| Crystal | Symmetry | System | experiment | Theory | Atomic volume [A^3/atom] |
|---|---|---|---|---|---|
| ordered Na₀.₇₅Li₀.₂₅O | Amm2 | - | - | vdW-DF3-opt2 | 14 |
| InZr₃N | Pm3̄m | -3% axial strain in the [001] direction | - | LDA | 17 |
| ordered PbTe₀.₅S₀.₅ | P4/mmm | - | - | LDA | 29 |
| ZrGa2F8 | C2/m | - | - | HSE06 | 15 |
| CO₂ | Pbcn | - | CO2 (Pa-3): volume = 14.82 Å³/atom (150 K, diffraction) | optB86b-vdW | 14 |
| AlNaSiO₄ | I4̄ | 100% unlike-species pairs, I4̄ ordering | AlNaSiO4 (P32): volume = 13.44 Å³/atom (300 K, diffraction) | HSE06 | 13 |
| RaN₂ | C2/c | (010) in-plane biaxial strain of -1.5% | - | PET-MAD-S 1.6 (machine-learned potential) | 20 |
| SnCd2S2Se | I4mm | +0.75% biaxial strain in the (110) plane | - | r2SCAN | 23 |
| NiCaO₂ | P4/mmm | - | - | TPSS | 11 |
| PtCu5 | P2/m | - | - | MACE-MPA-0 (machine-learned potential) | 13 |
| W4S4Te3Se | Cm | - | - | rev-vdW-DF2 | 21 |
| In₅N₃As₂ | I4/mmm | - | - | r2SCAN | 18 |
| InB7P6As2 | P3m1 | +1.6% biaxial strain in the (0001) plane | - | rev-vdW-DF2 | 14 |
| CaWS4 | P2/c | - | - | r2SCAN | 22 |
| CrMn3 | Pm-3m | - | - | LDA | 10 |
| Cu₂SrO₃ | Pmmn | -1% axial strain in the [001] direction | - | BLYP | 14 |
| ZnIr₂Sc₂ | Immm | - | - | r2SCAN | 18 |
| Zn₄Sb₂S | I4/mmm | - | - | PBEsol | 22 |
| TcMnF₆ | Fm3̄m | alternating spin-up and spin-down (001) planes | - | r2SCAN | 16 |
| Ir₇Mn | I4/mmm | - | - | PBEsol | 14 |
| Sb₂Se₂Te | R3̄m | - | Sb2Se2Te (R3m): volume = 28.79 Å³/atom (diffraction) | r²SCAN+D3(BJ) | 29 |
| Ta₂TiGe₆ | C222 | +1.6% axial strain in the [001] direction | - | PBEsol | 16 |
| Ni₄Co₃ | C2/m | - | - | r2SCAN | 11 |
| C₁₂H₁₆Cl₂CuN₄O₂ | P1̄ | - | volume = 10.06 Å³/atom (123 K, diffraction) | rVV10 | 10 |